orthorhombic Cu2GeSe3 in Imm2
functional: r²SCAN+rVV10
computed bandgap energy: 0.00 eV
expt.: band gap = 0.78 eV (direct)

ScPdZn in Cmcm
functional: r2SCAN
computed bandgap energy: 0.00 eV

Cu₂Al₂Se₃S in C2
functional: r2SCAN
computed bandgap energy: 1.67 eV

KTlGeTe₅ in I4/mcm
functional: HSE06
computed bandgap energy: 0.17 eV

In₃Al₅O₁₂ in Ia3̄d
functional: HSE06
computed bandgap energy: 4.26 eV

K₂ZrTe₃ in P2₁/c
functional: HSE06
computed bandgap energy: 0.72 eV

magnesium pyrovanadate (Mg₂V₂O₇) in C2/c
functional: HSE06
computed bandgap energy: 4.76 eV

Ca16Al24Cr3SbO64 in I-4
functional: r2SCAN
computed bandgap energy: 0.00 eV

La2NiO4 in Cmce
functional: HSE06
computed bandgap energy: 3.61 eV
expt.: band gap = 4.0 eV (charge-transfer gap from optical and X-ray absorption spectra)

Ca₄CdSe₅ in R3m
functional: HSE06
computed bandgap energy: 2.52 eV

In3AlSb4 in P-43m
functional: HSE06
computed bandgap energy: 0.84 eV

Fe₇Si₄O₁₆ in P2₁/c
functional: r2SCAN
computed bandgap energy: 0.00 eV

Na2Co(CO3)2 in R-3
functional: HSE06
computed bandgap energy: 4.70 eV

Ag2HgSiSe3S in Pmn21
functional: G0W0 with spin-orbit coupling
computed bandgap energy: 1.33 eV

Ca3TiV12O32 in C2/m
functional: HSE06
computed bandgap energy: 1.65 eV

Sb2Se2S in R-3m
functional: HSE06
computed bandgap energy: 0.36 eV
expt.: Sb2Se2S (alloy, Pnma): band gap = 1.25 eV (nanostructure, optical absorption)

P4O3S6 in P21/m
functional: an optimally tuned hybrid
computed bandgap energy: 5.43 eV

SbTe₂F₆ in P1̄
functional: HSE06+D3
computed bandgap energy: 1.24 eV

SrMgO₂ in Pnma
functional: HSE06
computed bandgap energy: 5.28 eV

CoMoC₂O₄N₂H₈ in P2₁/c
functional: HSE06
computed bandgap energy: 3.83 eV

Sb₂SiTe₄ in R3̄m
functional: HSE06+D3
computed bandgap energy: 0.00 eV

Sr₂TaMoO₆ in I4/m
functional: r²SCAN+rVV10
computed bandgap energy: 0.67 eV

2H-AuAlO2 in P63/mmc
functional: HSE06
computed bandgap energy: 1.78 eV

La₁₅YGa₁₆O₄₈ in R32
functional: HSE06
computed bandgap energy: 5.52 eV